Calculated properties

When tetragonal Hf2Zr2CN3 [No. 99] is calculated with PET-OMat-S (machine-learned potential) (remark: without LO-TO splitting), the highest zone-center phonon is 577 cm-1.
When β-Sn [I41/amd] (+1.6% biaxial strain in the (100) plane, other dimensions held) is calculated with GGA-PBEsol (remark: without LO-TO splitting), the highest zone-center phonon is 126 cm-1. In the lab, Sn (β-Sn, I41/amd) shows a highest zone-centre phonon of 126.6 cm⁻¹ (Γ5 mode, zero-pressure value of fit to pressure data, Raman spectroscopy).
We ran GGA-PBEsol on orthorhombic Mn2Fe2HfZrSi4 [No. 21] (remark: without LO-TO splitting) and found that its highest zone-center phonon is 514 cm-1.
When rhombohedral In5N2PAs2 [No. 160] (+0.8% biaxial strain in the (0001) plane) is calculated with GGA-PBEsol (remark: without LO-TO splitting), the highest zone-center phonon is 506 cm-1.
We ran DFT-LDA on cubic ScRhS [No. 216] (remark: without LO-TO splitting) and found that its highest zone-center phonon is 263 cm-1.
We ran HSE on tetragonal Ta2CrRu [No. 123] (remark: without LO-TO splitting) and found that its highest zone-center phonon is 319 cm-1.
When hexagonal Ru6Ge2Si [No. 174] is calculated with GGA-PBEsol (remark: without LO-TO splitting), the highest zone-center phonon is 425 cm-1.
We ran GGA-PBEsol on cubic Ba2CdSeO6 [No. 225] (remark: without LO-TO splitting) and found that its highest zone-center phonon is 675 cm-1.
When cubic HfCu4Al [No. 216] is calculated with MACE-MPA-0 (machine-learned potential) (remark: without LO-TO splitting), the highest zone-center phonon is 319 cm-1.
When rhombohedral germanium(II) selenide (GeSe) [No. 166] is calculated with r2SCAN+rVV10 (remark: without LO-TO splitting), the highest zone-center phonon is 258 cm-1. In experiments on GeSe (gamma, hexagonal layered, P63mc), the highest zone-centre phonon is 269 cm⁻¹ (Raman spectroscopy).
When monoclinic In4Se5S [No. 8] (-2.4% uniaxial strain along [010]) is calculated with PET-OMat-S+D3(BJ) (machine-learned potential) (remark: without LO-TO splitting), the highest zone-center phonon is 282 cm-1.
We ran PET-OMat-S (machine-learned potential) on B2AsN [P-4m2] (remark: without LO-TO splitting) and found that its highest zone-center phonon is 805 cm-1.
We ran GGA-PBEsol on V3W5 [Im-3m] (remark: without LO-TO splitting) and found that its highest zone-center phonon is 303 cm-1.
When monoclinic lithium fluorosulfate (LiSO3F) [No. 12] (-1.5% biaxial strain in the (001) plane) is calculated with rVV10 (remark: without LO-TO splitting), the highest zone-center phonon is 1265 cm-1.
When gamma-elemental nitrogen (at 1 GPa) is calculated with HSE06+D3 (remark: without LO-TO splitting), the highest zone-center phonon is 2559 cm-1. In the lab, N2 (Pa-3) at ambient pressure shows a highest zone-centre phonon of 2328 cm⁻¹ (Raman).
We ran r²SCAN on hexagonal SrPtO3 [No. 186] (on the lattice of SrNiO3) (remark: without LO-TO splitting) and found that its highest zone-center phonon is 692 cm-1.